Calculated properties

Calculations on orthorhombic dimolybdenum carbide with DFT (r2SCAN) yield a volumetric expansion from zero-point vibrations relative to the static lattice of 0.45 % of volume, a 300 K volume of 12.50 Å3/atom, a crystal density (300 K) of 9.03 g/cm³, a static bulk modulus of 307 GPa, a volumetric elastic modulus at 0 K of 302 GPa and a volumetric elastic modulus at room temperature of 299 GPa. In experiments on it, the density is 9.18 g/cm³ (β, orthorhombic) and the bulk modulus is 307 GPa (by high-pressure x-ray diffraction).

With DFT (r2SCAN), we obtain for Sr2Ga2SiO7 (P21) (at 600 K) a phonon thermal conductivity of 1.5 W/(m K), an isotopically pure lattice thermal conductivity of 1.5 W/(m K), a lattice contribution to the thermal conductivity with 100 nm grains of 1.3 W/(m K), a thermal diffusivity α (lattice only) of 0.56 mm²/s, an isochoric volumetric heat capacity of 2.67 MJ/(m³ K) and a heat-capacity-weighted anharmonic linewidth (% of frequency) of 5.6.

With r2SCAN+U and HSE06, we obtain for Mg6NiFeO8 (Pmmm) a static εr of 10.5.

Calculations on Ba3Sr3As4P2 (P-62m) with r2SCAN+rVV10 yield an average on-site force constant of Ba of 78 N/m, an average on-site force constant of Sr of 69 N/m, an average on-site force constant of As of 89 N/m and an average on-site force constant of P of 91 N/m.

Calculations on Mn2Au5 (C2/m) with DFT (PBEsol) yield a ħω_p for each spin channel of 2.9 eV, a Fermi-level DOS for each spin direction of 0.15 per eV per atom, an electron-phonon coupling strength for carriers of either spin of 0.16 and a λtr (each spin) of 0.16.

With r2SCAN+rVV10, we obtain for CaSn2N2 (R-3m) an average vibrational frequency of the calcium atoms of 238 cm-1, an average vibrational frequency of the tin atoms of 125 cm-1 and an average vibrational frequency of the nitrogen atoms of 413 cm-1.

Calculations on Sr2Cu2HfS5 (C2/m) with DFT (r2SCAN) yield a single-axis rms displacement u_rms (Sr, 0 K) of 0.047 angstrom, a single-axis rms displacement u_rms (Cu, 0 K) of 0.051 angstrom, a single-axis rms displacement u_rms (Hf, 0 K) of 0.035 angstrom and a single-axis rms displacement u_rms (S, 0 K) of 0.051 angstrom.

Calculations on hole-type charge carriers in CaAlO(BO3) (Ccc2) with r2SCAN+SOC (remark: The holes are so heavy that they may hop rather than move in bands, which the calculation assumes) yield a Seebeck coefficient (1e+18 cm⁻³ doping, 300 K) of 740 μV K⁻¹, a Seebeck coefficient (1e+19 cm⁻³ doping, 300 K) of 542 μV K⁻¹, a Seebeck coefficient (1e+20 cm⁻³ doping, 300 K) of 343 μV K⁻¹ and a Seebeck coefficient (1e+21 cm⁻³ doping, 300 K) of 144 μV K⁻¹.

With r2SCAN+SOC, we obtain for chalcopyrite copper aluminium diselenide an intrinsic a-axis thermopower at 900 K of -673 μV K⁻¹ and a thermoelectric power of the undoped crystal parallel to the c axis at 900 K of -651 μV K⁻¹.

With HSE06+SOC, we obtain for electrons in CdGaAsS (R3m) a max. power factor/τ (T = 300 K) of 1.2 ×10¹⁰ W/(m K² s), a max. power factor/τ (T = 600 K) of 3.2 ×10¹⁰ W/(m K² s) and a max. power factor/τ (T = 900 K) of 5.8 ×10¹⁰ W/(m K² s).

With DFT (r2SCAN), we obtain for ZnBeGe2N4 (I-4) (at 300 K) a cubic anharmonic force as a percentage of the harmonic force at classical thermal displacements of 13, a four-phonon scattering as a percentage of all scattering of heat-carrying phonons of 2 and a percentage contribution of tunneling to thermal conductivity of 0.00.

Calculations on orthorhombic perovskite NaOsO3 (at 300 K) with DFT (r2SCAN) yield a phonon thermal conductivity of 9.5 W/(m K), an isotopically pure lattice thermal conductivity of 9.6 W/(m K), a lattice contribution to the thermal conductivity with 100 nm grains of 6.9 W/(m K), a thermal diffusivity α (lattice only) of 3.2 mm²/s, an isochoric volumetric heat capacity of 3.01 MJ/(m³ K) and a heat-capacity-weighted anharmonic linewidth (% of frequency) of 1.6.